Calculated properties

Compound  Space group  System  Theory  Remark  Result  observed
monoclinic Ti$_4$NbN$_5$  C2/m  -1% biaxial strain parallel to (010)  DFT (r2SCAN)  -  lattice constant a 9.943 Å; lattice constant b 3.040 Å; lattice constant c 7.348 Å; density 6.097 g/cm³; mean distance to the nearest neighbour 2.095 Å; shortest distance from Ti to its first shell of neighbours 2.069 Å  -
Sc2YInO6  R3  +1.5% biaxial strain in the (0001) plane, other dimensions held  DFT (r2SCAN)  -  energy relative to the unstrained cell 7.214 meV/atom; mean in-plane stress, positive in tension 6.365 GPa  -
CaH$_4$ZnO$_4$  -  two-dimensional crystal  DFT-PBE  -  ionization energy 4.36 eV  -
cubic Lu$_2$Si$_2$O$_7$  Fd-3m  uniaxial strain ε = +1% along [110]  DFT (r2SCAN)  -  energy relative to the unstrained cell 0.976 meV/atom; uniaxial stress, positive in tension 3.880 GPa  -
trigonal GaAl$_3$As$_2$Sb$_2$  P3m1  -  SevenNet-0 (machine-learned potential)  -  formation energy -0.29 eV per atom  -
tetragonal TlInAs$_2$  P4/mmm  -  DFT-PBEsol  -  volume 24.0 Å³ per atom  -
hexagonal FeAs  P6$_3$/mmc  input structure: wurtzite (B4)  AM05  not the ground state  magnetic moment 0.83 μB per atom  -
tetragonal Fe$_2$Pt$_3$Pd$_3$  P4mm  +1.6% biaxial strain parallel to (001)  DFT-PBEsol  -  strain normal to the (001) plane -2.002 %  -
monoclinic Mo$_4$S$_3$Te$_5$  Cm  uniaxially strained by -3.6% along [010], zero transverse strain  r2SCAN+rVV10  -  mean distance to the nearest neighbour 2.524 Å; shortest distance from Te to its first shell of neighbours 2.684 Å; longest distance from Te to its first shell of neighbours 2.738 Å  -
orthorhombic CaRuO$_3$  Cmcm  -  DFT-PBE  doubtful  density of states at the Fermi level 0.554 states/eV per atom  -
cubic ScRh$_3$B  Pm-3m  -  DFT-PBEsol  -  volume 13.6 Å³ per atom  volume 13.56 Å³/atom (diffraction)
monoclinic Al$_8$C$_3$Si$_3$  Cm  -  RPBE  -  calculated band gap 0.00 eV  -
orthorhombic YNbO$_4$  Cmmm  P = 12 GPa  DFT (r2SCAN)  -  hole mass (harmonic mean over directions) 2.086 m_e  -
tetragonal BaCuHfO$_4$  I4mm  -  DFT-PBEsol  -  volume 13.1 Å³ per atom  -
Ni2NF  P-4m2  -  PET-MAD-S 1.6 (machine-learned potential)  -  bulk modulus 153 GPa  -
rhombohedral Al$_2$AsSb  R3m  -  DFT-PBE  -  lattice constant a 4.230 Å; lattice constant c 20.77 Å; density 3.879 g/cm³; mean distance to the nearest neighbour 2.542 Å; shortest distance from Al to its first shell of neighbours 2.488 Å; longest distance from Al to its first shell of neighbours 2.689 Å  -
RuPd3Si8  C2/m  at 4.5 GPa  revTPSS  -  volume 15.0 Å³ per atom  -
Mn3Fe5  Im-3m  -  DFT-PBE  -  density of states within about 0.2 eV of the Fermi level 1.176 states/eV per atom; spin polarisation near the Fermi level 49.40 %; largest spin moment on one atom 2.096 μB  -
B2 MgAg  Pm-3m  -  DFT-PBE  -  density of states within about 0.2 eV of the Fermi level 0.288 states/eV per atom; mean Fermi velocity 12.63 10⁵ m/s; shear modulus (Hill average) 28.71 GPa; Young's modulus (Hill average) 74.95 GPa; elastic constant C11 81.16 GPa; elastic constant C12 55.54 GPa  C11 85 GPa, C12 57.65 GPa (beta', single crystal, 200 K)
tetragonal NiCuAl$_2$  P4/mmm  -  DFT (r2SCAN)  -  formation energy -0.48 eV per atom  -
orthorhombic AuAg$_2$Sn$_3$  Fmm2  -  MS2  -  volume 21.0 Å³ per atom  -
monoclinic Pt$_4$SiGe$_3$  Pm  -  MS2  doubtful: it includes the strain energy of another functional's geometry  formation energy -0.52 eV per atom  -
SrPbTi2O6  P4/mmm  -  DFT-PBE  doubtful  electron effective mass 0.65 electron masses  -
rhombohedral Sr$_2$SiCO$_6$  R32  -  SevenNet-l3i5+D3(BJ) (machine-learned potential)  -  elastic constant C44 26.20 GPa; Poisson's ratio (Hill average) 0.338; longitudinal speed of sound in a polycrystal 5.115 km/s; transverse speed of sound in a polycrystal 2.530 km/s; elastic Debye temperature 340.0 K  -
orthorhombic Gd$_2$Cu$_3$P$_4$  Ibam  -  PBE+U  -  volume 16.8 Å³ per atom  -
orthorhombic PNbO$_4$  Cmmm  -  DFT (r2SCAN)  -  volume 9.5 Å³ per atom  -
ilmenite-type MnSnO3  R-3  -1.5% biaxial strain in the (0001) plane  LDA+U  -  magnetic moment 0.00 μB per atom  -
orthorhombic Na$_2$Mg$_2$CSe  Pmm2  -  PW91  -  formation energy -0.12 eV per atom  -
rhombohedral CsPt$_2$Se$_3$  R-3m  -0.5% biaxial strain parallel to (0001)  DFT-PBE  -  volume 29.8 Å³ per atom  -
trigonal SnSi$_3$O$_8$  P3  -1.5% biaxial strain parallel to (0001)  rigid-ion Morse (force field)  -  energy relative to the unstrained cell 3.618 meV/atom; mean in-plane stress, positive in tension -2.106 GPa  -
rhombohedral In$_2$GaAlSe$_6$  R3  uniaxial strain ε = -1% along [11-20]  DFT-PBE  -  energy relative to the unstrained cell 0.501 meV/atom; uniaxial stress, positive in tension -0.645 GPa  -
1T-VTe2  P-3m1  -  hybrid DFT (HSE06)  -  largest spin moment on one atom 1.810 μB  -